{"compound": "Ti3SnH", "space_group": "Pm-3m, no. 221", "method": "r2SCAN+SOC", "atomic volume [A^3/atom]": 14.4}
{"compound": "Nb5Ge", "space_group": "Cmmm", "method": "PET-OMat-S (machine-learned potential)", "atomic volume [A^3/atom]": 17.8}
{"compound": "anti-CdI2-type Ti2O", "space_group": "P-3m1, no. 164", "system": "+2% [1-100] uniaxial strain", "method": "PBEsol+U", "atomic volume [A^3/atom]": 12.6}
{"compound": "WPd3", "space_group": "I4/mmm, no. 139", "method": "HSE06", "atomic volume [A^3/atom]": 14.6}
{"compound": "Sc2TiRu3Si3", "space_group": "Amm2", "method": "mBEEF", "atomic volume [A^3/atom]": 14.8}
{"compound": "Ta3S", "space_group": "Pm-3n, no. 223", "method": "OFR2", "atomic volume [A^3/atom]": 16.3}
{"compound": "Sr2AuO2I", "space_group": "R-3m, no. 166", "method": "r2SCAN+D3(BJ)", "atomic volume [A^3/atom]": 24.5}
{"compound": "ordered Sn0.9Si0.1", "space_group": "R3m, no. 160", "method": "HSE06", "atomic volume [A^3/atom]": 33.5}
{"compound": "TiN", "lab value": "volume = 9.49 Å³/atom (diffraction)", "method": "LAK", "atomic volume [A^3/atom]": 9.8}
{"compound": "ordered AlP0.5Sb0.5", "space_group": "Pmc2_1, no. 26", "system": "+2.4% [001] uniaxial strain", "method": "r2SCAN", "atomic volume [A^3/atom]": 25.0}
{"compound": "V2Co", "space_group": "I4/mcm, no. 140", "method": "PET-OMat-S (machine-learned potential)", "atomic volume [A^3/atom]": 12.7}
{"compound": "Bi2Ti4O11", "space_group": "C2/m, no. 12", "system": "-0.5% [010] uniaxial strain", "lab value": "unstrained Bi2Ti4O11 (C2/m): volume = 12.24 Å³/atom (diffraction)", "method": "r2SCAN", "atomic volume [A^3/atom]": 12.2}